Computed values

| crystal | space group | system | theory | remark | result | measured |
|---|---|---|---|---|---|---|
| MnZnCo4S8 | F-43m, no. 216 | - | DFT (PBE) | - | net magnetization 0.36 μB/atom | - |
| HfZrTaN3 | P3m1, no. 156 | - | DFT-LDA | - | average volume per atom 11.0 A^3/atom | - |
| rutile SnO2 | P42/mnm | +3.6% shear strain between [001] and [100] | GW (G0W0 from PBE) | - | calculated bandgap energy 2.26 eV | unstrained SnO2 (P42/mnm): band gap = 3.6 eV (300 K, optical) |
| ordered Zn2Sn0.5Si0.5O4 | P2/m, no. 10 | - | DFT (PBE) | - | enthalpy of formation -1.60 eV atom⁻¹ | - |
| Zr4GeO10 | Immm, no. 71 | - | rigid-ion Morse (force field) | without LO-TO splitting | maximum zone-center phonon frequency (no LO-TO splitting) 912 cm-1 | - |
| ordered Cs0.5Rb1.5CoO2 | P-1, no. 2 | - | r2SCAN meta-GGA | - | net magnetization 0.00 μB/atom | - |
| ordered InGa0.5Al0.5S3 | P-6m2, no. 187 | P = 2 GPa | DFT (PBEsol) | - | hole conductivity effective mass (directional harmonic mean) 0.810 m₀ | - |
| AuAgSn8 | C222, no. 21 | (001)-plane biaxial strain: +1.5% | DFT (PBEsol) | - | average volume per atom 25.2 A^3/atom | - |
| Sr2TiSnO6 | P4/m | -1.5% biaxial strain in the (110) plane | PET-OMat-S (machine-learned potential) | - | E_strain 6.139 meV atom⁻¹; average in-plane stress (tensile positive) -5.159 GPa | - |
| Ti2VCN2 | C2, no. 5 | Imm2-type ordering | GFN1-xTB (tight binding) | - | average volume per atom 8.7 A^3/atom | - |
| Cd3S2Te | P3m1, no. 156 | (0001)-plane biaxial strain: -2% | HSE06 hybrid DFT | - | calculated Eg^dir 0.436 eV | - |
| Ga5Al5C6N2 | P3m1 | +5.4% shear strain between [11-20] and [1-100] | DFT (PBEsol) | - | average nearest-neighbour interatomic distance 1.940 angstrom; shortest C nearest-neighbour distance 1.890 angstrom; maximum distance from C to its first-shell neighbors 2.335 angstrom | - |
| brucite-type H2CdO2 | - | - | rev-vdW-DF2 | - | bulk modulus B0 48 GPa | bulk modulus = 37.6 GPa (powder, 300 K, X-ray diffraction in a diamond anvil cell) |
| MgZn3Se2Te2 | P3m1 | - | DFT-LDA | doubtful: it includes the strain energy of another functional's geometry | enthalpy of formation -0.53 eV atom⁻¹ | - |
| AlS | - | nanosheet | SCAN | - | EA 3.91 eV | - |
| ordered Sn0.5Ge0.5O | P4/nmm, no. 129 | (001)-plane biaxial strain: +1.5% | HSE06@PBE | - | calculated bandgap energy 1.73 eV | - |
| Sr2MnO4 | I4/mmm, no. 139 | - | DFT-LDA | not the ground state | calculated bandgap energy 0.00 eV | - |
| chalcopyrite MgSiAs2 | - | - | revPBE+D3 | without LO-TO splitting | maximum zone-center phonon frequency (no LO-TO splitting) 403 cm-1 | - |
| TiMoN | P3m1, no. 156 | using the TiMoC cell parameters | DFT (PBE) | - | density of states within about 0.2 eV of the Fermi energy 0.439 states/eV per atom; mean carrier speed at the Fermi energy 4.785 10⁵ m/s | - |
| NaLi3H4 | Pmmm | +1.5% biaxial strain in the (100) plane, other dimensions held | GW (G0W0 from PBE) | - | calculated Eg^dir 5.459 eV | - |
| KAlZr2O6 | P4/mmm | - | DFT (PBEsol) | doubtful: the gap is so narrow that the bands may be crossed or inverted | calculated Eg^dir 0.445 eV | - |
| Ge2SbGaTe5 | P3m1, no. 156 | - | DFT-LDA | - | enthalpy of formation -0.12 eV atom⁻¹ | - |
| Zr2TiC | P63/mmc | - | SevenNet-0 (machine-learned potential) | - | enthalpy of formation -0.38 eV atom⁻¹ | - |
| ilmenite-type SnMnO3 | R-3 | - | revPBE | - | net magnetization 0.00 μB/atom | - |
| SiO2 | P42/mnm, no. 136 | using the GeO2 cell parameters | rigid-ion Morse (force field) | - | single-crystal elastic constant C11 252.2 GPa; single-crystal elastic constant C12 -25.11 GPa; single-crystal elastic constant C13 192.3 GPa; single-crystal elastic constant C33 323.0 GPa; single-crystal elastic constant C44 -14.46 GPa | - |
| ordered W0.25Mo0.75Te2 | Pm, no. 6 | - | DFT-LDA | - | average volume per atom 24.5 A^3/atom | - |
| SnZnTe2 | - | sheet | GLLB-SC | - | calculated bandgap energy 1.89 eV | - |
| LaAlO3 | I4/mcm, no. 140 | - | r2SCAN meta-GGA | - | calculated bandgap energy 4.09 eV | LaAlO3 (perovskite, R-3c): band gap = 5.6 eV |
| Sc2YN3 | P-3m1, no. 164 | - | DFT (PBE) | doubtful | single-crystal elastic constant C44 133.0 GPa; isotropic Poisson ratio (VRH) 0.200; vL (polycrystal) 8.631 km/s; polycrystalline transverse sound velocity 5.284 km/s; θD from the mean sound velocity 746.7 K | - |
| CdPbTe2 | P-4m2, no. 115 | - | DFT (PBEsol) | - | average volume per atom 40.2 A^3/atom | - |
| LiMnF3 | P6322, no. 182 | - | HSE06 hybrid DFT | not the ground state | net magnetization 1.00 μB/atom | - |
| WTeMoO9 | P3m1, no. 156 | - | DFT (PBEsol) | - | lattice parameter a 5.348 angstrom; unit-cell parameter c 6.547 angstrom; calculated density 5.646 g cm⁻³; average nearest-neighbour interatomic distance 1.887 angstrom | - |